Computed values

r²SCAN predicts that Ba1 Ca2 O1 Sb2 Sr1 in I4mm, No. 107 has a hole effective mass (harmonic mean over directions) of 0.263 m_0.
GGA-PBEsol predicts that Ba3 O6 W1 in Fm-3m, No. 225 (pressure: 10 GPa) has a hole effective mass (harmonic mean over directions) of 0.674 m_0.
LDA gives ZnS in P3m1 a hole effective mass (harmonic mean over directions) of 0.375 m_0. When ZnS (phase not stated) is measured, the hole mass is 0.58 m_e.
LDA predicts that C8H12O4 in P-1 (at 2 GPa) (remark: doubtful) has a hole effective mass (harmonic mean over directions) of 2.181 m_0.
GGA-PBEsol gives Cd1 Pb4 Te5 in I4/mmm, No. 139 (remark: doubtful: the gap is so narrow that the bands may be inverted) a hole effective mass (harmonic mean over directions) of 0.145 m_0.
r2SCAN+rVV10 predicts that Br1 Cr1 S1 in C2/m, No. 12 has a hole effective mass (harmonic mean over directions) of 2.446 m_0 and a highest spin moment of any atom of 2.928 μB. As measured, Br1 Cr1 S1 (Pmmn) has an ordered moment of 3.09 μB (for Cr, at 1.8 K, by neutron diffraction, on a powder).
SCAN+rVV10 gives Br2 Cl4 K1 Mg1 Sb1 in C2, No. 5 (remark: doubtful) a hole effective mass (harmonic mean over directions) of 3.343 m_0.
HISS gives Na1 O3 Ta1 in Pm-3m, No. 221 (at the lattice parameters of NaUO3) (remark: doubtful) a hole effective mass (harmonic mean over directions) of 1.568 m_0.
r²SCAN gives Be2 Pb5 S5 Se2 in Cm, No. 8 a hole effective mass (harmonic mean over directions) of 0.789 m_0.
HSE gives Mg1 Mn5 Te6 in P3m1, No. 156 a hole effective mass (harmonic mean over directions) of 0.356 m_0 and a highest spin moment of any atom of 4.554 μB.
r2SCAN+rVV10 predicts that Pt1 S8 Sn1 Ti2 in P3m1, No. 156 has a hole effective mass (harmonic mean over directions) of 2.044 m_0.
GGA-PBEsol predicts that Mo1 S3 in Pbcn, No. 60 has a hole effective mass (harmonic mean over directions) of 0.772 m_0.
r²SCAN gives ordered Cs0.5Na0.5Br in P4/nmm, No. 129 (ε_biax = -1.5% in the (001) plane) a hole effective mass (harmonic mean over directions) of 1.252 m_0, a strain energy E_s of 2.443 meV atom⁻¹ and an average of the two in-plane principal stresses (tension taken as positive) of -0.535 GPa.
TASK predicts that GaSiGe2C3N in Pm has a hole effective mass (harmonic mean over directions) of 0.536 m_0.
AM05 gives Cs2 Hg1 Te2 in C2/m, No. 12 a hole effective mass (harmonic mean over directions) of 0.684 m_0.
TASK gives chalcopyrite ZnSiP2 (+1.6% biaxial strain parallel to (001), zero out-of-plane strain) a hole effective mass (harmonic mean over directions) of 0.306 m_0. As measured, unstrained ZnSiP2 (I-42d) has a hole mass of 0.4 m_e.
r2SCAN+rVV10 predicts that SrPb2Te3 in P-3m1 (on the lattice of SrSn2Te3) has a hole effective mass (harmonic mean over directions) of 0.218 m_0.
GGA-PBEsol predicts that La2 O7 Si2 in Fd-3m, No. 227 (remark: doubtful) has a hole effective mass (harmonic mean over directions) of 0.798 m_0.
GGA-PBEsol predicts that Mg6 Pb2 S1 Se4 Te3 in Fmm2, No. 42 (ε_biax = -1% in the (001) plane) has a hole effective mass (harmonic mean over directions) of 1.925 m_0, a strain energy E_s of 0.553 meV atom⁻¹ and an average of the two in-plane principal stresses (tension taken as positive) of -0.282 GPa.
r2SCAN+D3(BJ) predicts that Pb4H6Cl10Si4 in P-1 (remark: doubtful) has a hole effective mass (harmonic mean over directions) of 5.241 m_0.
GGA-PBEsol predicts that Ga2AlB2As5 in Cm (+1% biaxial strain in the (010) plane, other dimensions held) (remark: doubtful: the gap is so narrow that the bands may be inverted) has a hole effective mass (harmonic mean over directions) of 0.323 m_0.
HSEsol gives O3 W1 in Pbcn, No. 60 (remark: doubtful) a hole effective mass (harmonic mean over directions) of 1.753 m_0.
GGA-PBEsol gives Ba2 F1 In1 O3 in P4/nmm, No. 129 a hole effective mass (harmonic mean over directions) of 0.854 m_0.
r2SCAN+rVV10 predicts that FrAgSnCl2F4 in C2 (+0.8% biaxial strain in the (001) plane) (remark: doubtful) has a hole effective mass (harmonic mean over directions) of 6.109 m_0.
GGA-PBEsol predicts that Au1 K2 Rb3 Sb2 in R-3m, No. 166 (remark: doubtful) has a hole effective mass (harmonic mean over directions) of 0.858 m_0.
PBEsol+D3 predicts that Mg2CdZnTe4 in I-42m has a hole effective mass (harmonic mean over directions) of 0.303 m_0 and a total energy with respect to the P-4m2-ordered phase of -3.204 meV atom⁻¹.
r²SCAN predicts that CaTiAs2O8 in C2/m (remark: doubtful) has a hole effective mass (harmonic mean over directions) of 3.288 m_0.
r²SCAN gives BaSn2O3 in C2/c a hole effective mass (harmonic mean over directions) of 0.731 m_0.
GLLB-SC gives Cd1 Pb2 S2 Se1 in Imm2, No. 44 (applied [001]–[100] shear of +1.5%) a hole effective mass (harmonic mean over directions) of 0.291 m_0.
r²SCAN gives scheelite-type YVO4 (ε_[001] = -4.5%, uniaxial) (remark: doubtful) a hole effective mass (harmonic mean over directions) of 2.152 m_0.
mBJ gives beta-NaFeO2-type ZnGeN2 (ε_[001] = +2%, uniaxial) a hole effective mass (harmonic mean over directions) of 0.735 m_0.
rev-vdW-DF2 gives Sb2Se2Te in R3m (remark: doubtful) a hole effective mass (harmonic mean over directions) of 0.162 m_0.